DFT results

According to LAK, ScBiAu$_{2}$O$_{4}$ (P$\bar{3}$m1, no. 164) (ε$_{biax}$ = +1.5% in the (0001) plane, all other strains zero) has a computed band-gap energy of 1.63 eV.

According to r²SCAN+D3(BJ), Nb$_{2}$Na$_{2}$O$_{3}$Te$_{3}$ (R3m, no. 160) has a computed band-gap energy of 0.00 eV.

At the WC level, CoNiSi2 (Pmn21) (on the lattice of PtNiSi2) shows a computed band-gap energy of 0.00 eV.

Experiment gives In0.5Ga0.5P (phase not stated) a band gap of 1.83 eV (p-type). At the PW91 level, CuAu-ordered In$_{0.5}$Ga$_{0.5}$P (P$\bar{4}$m2, no. 115) shows a computed band-gap energy of 0.95 eV.

According to GW (G0W0 from PBE), AlInPAs (P3m1, no. 156) (ε$_{biax}$ = +1% in the (0001) plane, all other strains zero) has a computed band-gap energy of 1.83 eV.

According to r²SCAN, TiSr$_{2}$GeO$_{6}$ (Fm$\bar{3}$m, no. 225) has a computed band-gap energy of 3.17 eV.

At the rSCAN level, CsRbTiCl6 (F-43m) shows a computed band-gap energy of 2.53 eV.

At the PBE0@PBE level, an atomically thin sheet of InBiSe$_{2}$Te shows a computed band-gap energy of 2.09 eV.

According to GW (G0W0 from PBE), Si$_{2}$CO$_{6}$ (C2, no. 5) (uniaxially strained by -1.2% along [010]) has a computed band-gap energy of 9.44 eV.

In the lab, unstrained SrTiO3 (Pm-3m) shows a band gap of 3.2 eV (powder, photoelectrochemical photocurrent spectrum). According to GW (G0W0 from LDA), SrTiO$_{3}$ (STO) (P4mm, no. 99) (keeping the BaTiO$_{3}$ lattice) has a computed band-gap energy of 3.54 eV.

According to GW (G0W0 from PBE), ZnMg$_{2}$O$_{3}$ (P$\bar{3}$m1, no. 164) (uniaxially strained by -1.2% along [0001]) has a computed band-gap energy of 4.79 eV.

According to PBE, GeSi$_{2}$O$_{6}$ (C222, no. 21) (ε$_{biax}$ = +2.25% in the (001) plane, all other strains zero) has a computed band-gap energy of 4.16 eV.

At the r²SCAN level, BiRbCs$_{2}$F$_{6}$ (Fm$\bar{3}$m, no. 225) (ε$_{biax}$ = +1.6% in the (001) plane, all other strains zero) shows a computed band-gap energy of 5.24 eV.

At the PW91 level, ordered Hf$_{0.5}$Zr$_{0.5}$C (P4/mmm, no. 123) (-3.6% strain along [001], no Poisson relaxation) shows a computed band-gap energy of 0.00 eV.

Experimentally, GaP (P63mc) has a band gap of 2.19 eV (nanostructure, film, 10 K, photoluminescence excitation). According to WC, hexagonal gallium phosphide ((0001) in-plane biaxial strain of +0.75%) has a computed band-gap energy of 1.12 eV.

According to AM05, CuLuO$_{2}$ (R$\bar{3}$m, no. 166) (external pressure of 1.5 GPa) has a computed band-gap energy of 2.43 eV.